mullite-type Bi$_2$Ga$_4$O$_9$
functional: DFT-LDA
volume per atom: 12.6 A^3/atom
measured: volume = 12.65 Å³/atom (293 K, diffraction)

cubic nickel chromite
functional: MS2
formation energy from the elements: -1.97 eV per atom
measured: formation enthalpy = -1375.7 kJ/mol, or -2.0369 eV/atom (cubic, 298 K)

ZrSiO4 (I41/amd)
functional: PBE+D3
remark: of the electrons alone, at long wavelengths
index of refraction: 2.04
birefringence δ: 0.0541
measured: refractive index = 1.92 (zircon, at 589 nm, 298 K), size of the birefringence = 0.062 (zircon, at 589 nm, mean value, natural mineral)

monoclinic sodium nickel oxide
functional: BLYP
B$_0$: 97 GPa
measured: bulk modulus = 119.6 GPa (monoclinic Jahn-Teller distorted layered, 290 K, high-pressure neutron powder diffraction)

weissbergite (TlSbS2) (P-1), on the r2SCAN+rVV10 structure
functional: QSGW with the vertex
calculated direct gap E$_g$^dir: 2.31 eV
measured: smallest direct gap = 1.69 eV (300 K, reflectivity)

hexagonal lanthanum bromide
functional: rev-vdW-DF2
volume per atom: 30.7 A^3/atom
measured: volume = 30.98 Å³/atom (diffraction)

calcium metagermanate perovskite (No. 62)
functional: HSEsol
single-crystal elastic constant C33: 370 GPa
single-crystal elastic constant C44: 140 GPa
single-crystal elastic constant C66: 156 GPa

triclinic CuWO4 (P-1)
functional: r²SCAN
μ$_{spin}$(Cu): 0.68 Bohr magnetons
measured: ordered moment = 0.67 μB (triclinic cuproscheelite, for Cu)

Ag3CuS2 (I41/amd)
functional: vdW-DF3-opt2
formation energy from the elements: -0.07 eV per atom

mercury chromium sulfide (HgCr$_2$S$_4$) (No. 227)
functional: HSE
remark: without LO-TO splitting
highest optical phonon frequency at Γ: 386 1/cm

YIG (YIG)
functional: RPBE
static dielectric constant: 30.3
measured: static permittivity = 15 (garnet, ceramic)

cesium thiocyanate (CsSCN) (No. 62)
functional: vdW-DF3-opt2
single-crystal elastic constant C33: 33.0 GPa
single-crystal elastic constant C44: 2.9 GPa
single-crystal elastic constant C66: 4.0 GPa

chromium gallium carbide (Cr$_2$GaC) (No. 194)
functional: rev-vdW-DF2
a: 2.864 Å
length of lattice vector c: 12.425 Å
measured: a = 2.88, c = 12.61 Å (MAX phase)

orthorhombic perovskite thulium orthoferrite
functional: GGA-PBE
electronic dielectric constant: 12.1

pyrite-type osmium ditelluride
functional: r2SCAN+rVV10
volume per atom: 22.0 A^3/atom
measured: volume = 21.81 Å³/atom (diffraction)

trigonal selenium
functional: revPBE
remark: it relaxed far from the starting structure
electronic dielectric constant: 3.13
measured: electronic permittivity = 8 (in the basal plane, 298 K, crystalline)